Simulation summary

At the r2SCAN+rVV10 level, orthorhombic TlTaSe₃ in C222₁, #20 shows a total magnetic moment per atom of 0.0 Bohr magnetons per atom.
According to r2SCANh, rhombohedral LuCd₂TaO₆ in R3, #146 has a cell volume per atom of 13 Å3/atom.
According to r²SCAN, cubic MnPdCuIn in F4̄3m, #216 has a total magnetic moment per atom of 1.1 Bohr magnetons per atom.
At the r²SCAN level, tetragonal Co₆P in P4/mmm, #123 shows a total magnetic moment per atom of 1.3 Bohr magnetons per atom.
According to r²SCAN, hexagonal YNi₂Si in P6₃/mmc, #194 has a modulus of elasticity in shear of 54 GPa and an E of 140 GPa.
At the r²SCAN level, NaRuF6 in R-3 shows a total magnetic moment per atom of 0.0 Bohr magnetons per atom.
At the r2SCAN+U level, monoclinic FeCrNb₂O₈ in P2, #3 shows a ρ_calc of 5.40 g/cm3 and an energy relative to competing phases of -1 meV atom⁻¹.
According to r²SCAN, monoclinic Ag₂PdCl₆ in C2/m, #12 has a total magnetic moment per atom of 0.0 Bohr magnetons per atom.
According to r²SCAN, Sr2Zn2ZrN4 in R-3m has a ρ_calc of 6.02 g/cm3, an energy relative to competing phases of 14 meV atom⁻¹ and an E_coh of 4.41 eV atom⁻¹.
According to r²SCAN, tetragonal Rh₈IrAg₃Zn₁₂ in P4/mmm, #123 has a formation energy from the elements of -0.4 eV atom⁻¹.
At the r2SCAN0 level, triclinic BeHB₂O₄(OH) in P1, #1 shows a calculated minimum vertical gap between the valence and conduction bands of 8.46 eV, a ρ_calc of 2.10 g/cm3 and an energy relative to competing phases of 97 meV atom⁻¹.
At the r²SCAN level, alpha-quartz silicon(IV) oxide in P3₂21, #154 (spin-paired calculation) shows a calculated minimum vertical gap between the valence and conduction bands of 6.89 eV. In experiments on SiO2 (P42/mnm), the optical gap is 8.75 eV (single crystal, 290 K, optical absorption threshold).
At the r²SCAN level, tetragonal GdVRu₄Si₃ in P4/nmm, #129 shows an E of 274 GPa.
According to r²SCAN, orthorhombic ordered W₀.₅Mo₀.₅NiP₂ in Pmmn, #59 has an occupied Mo d-band center of -3.62 eV.
At the r²SCAN level, trigonal CoIr₂Pd₂ in P3̄m1, #164 shows a site magnetic moment (max.) of 2.20 Bohr magnetons, a saturation magnetisation μ_0M_s of 0.50 T, a magnitude of the spin polarization at the Fermi level of 25 % and an energy of the lowest non-ferromagnetic order relative to the ferromagnetic state of 5.5 meV per magnetic atom.
At the r2SCAN+rVV10 level, Rb3CrMn2P3 in C2/m shows a ρ_calc of 3.93 g/cm3, an E_coh of 3.21 eV atom⁻¹ and a density of states at the Fermi energy of 0.194 per eV per atom.
According to r²SCAN, monoclinic LiCr₂F₆ in Pc, #7 has an energy relative to competing phases of 19 meV atom⁻¹.
At the r²SCAN level, Co2B in I4/mcm shows a site magnetic moment (max.) of 1.43 Bohr magnetons, a magnitude of the spin polarization at the Fermi level of 47 % and an energy of the lowest non-ferromagnetic order relative to the ferromagnetic state of 46 meV per magnetic atom. Measurements on it find an ordered moment of 0.8 μB (tetragonal CuAl2-type, for Co).
At the r²SCAN level, rhombohedral Lu₂Co₁₇ in R3̄m, #166 shows a site magnetic moment (max.) of 1.96 Bohr magnetons, a saturation magnetisation μ_0M_s of 1.43 T, a magnitude of the spin polarization at the Fermi level of 63 % and an energy of the lowest non-ferromagnetic order relative to the ferromagnetic state of 102 meV per magnetic atom. When Lu2Co17 (P63/mmc) is measured, the saturation magnetisation is 1.27 T (298 K).
According to r²SCAN, rhombohedral U₅CN₃ in R3m, #160 has a cell volume per atom of 16 Å3/atom.
According to r²SCAN, hexagonal BaAc₂O₄ in P6₃/mmc, #194 has a total magnetic moment per atom of 0.0 Bohr magnetons per atom.
According to r2SCAN+U, tetragonal Li₂NiTiO₄ in I4/mmm, #139 (spin-paired calculation) has a calculated bandgap of 0.0 eV.
According to r2SCAN+U+rVV10, triclinic MnMoCl₆ in P1, #1 has a formation energy from the elements of -1.3 eV atom⁻¹.
At the r2SCAN+rVV10 level, tetragonal Ta₂VO₆ in P4₂/mnm, #136 shows a cell volume per atom of 11 Å3/atom. In experiments on it, the volume is 11.05 Å³/atom (diffraction).
According to r²SCAN, CeSn4As5 in R-3m has a cell volume per atom of 25 Å3/atom.
At the r2SCAN+U level, MnCO3 in Pnma shows a formation energy from the elements of -1.7 eV atom⁻¹. Experimentally, MnCO3 (hexagonal, R-3c) has a formation enthalpy of -894.1 kJ/mol.
According to r2SCAN+rVV10, monoclinic iron trichloride in Cm, #8 has a site magnetic moment (max.) of 3.79 Bohr magnetons, a saturation magnetisation μ_0M_s of 0.00 T and an energy of the lowest non-ferromagnetic order relative to the ferromagnetic state of -14 meV per magnetic atom. Experiment gives FeCl3 (R-3) an ordered moment of 4.3 μB (for Fe, 4.2 K).
At the GGA-PBE level, Rb4CrS4 in P-421c shows a cell volume per atom of 34 Å3/atom.
At the r2SCAN+U level, trigonal Na₂FeO₃ in P3̄m1, #164 shows a ρ_calc of 3.69 g/cm3 and a density of states at the Fermi energy of 0.286 per eV per atom.
According to HSE, RbBeSb in P63/mmc has a calculated minimum vertical gap between the valence and conduction bands of 1.41 eV, a ρ_calc of 4.03 g/cm3 and an energy relative to competing phases of 46 meV atom⁻¹.
At the r2SCAN+U level, monoclinic Ca₃Fe₂O₅ in C2, #5 shows a cell volume per atom of 12 Å3/atom.
According to r²SCAN, Cs2FeF6 in I4/mmm has a site magnetic moment (max.) of 3.11 Bohr magnetons, a saturation magnetisation μ_0M_s of 0.26 T and an energy of the lowest non-ferromagnetic order relative to the ferromagnetic state of 0.0 meV per magnetic atom.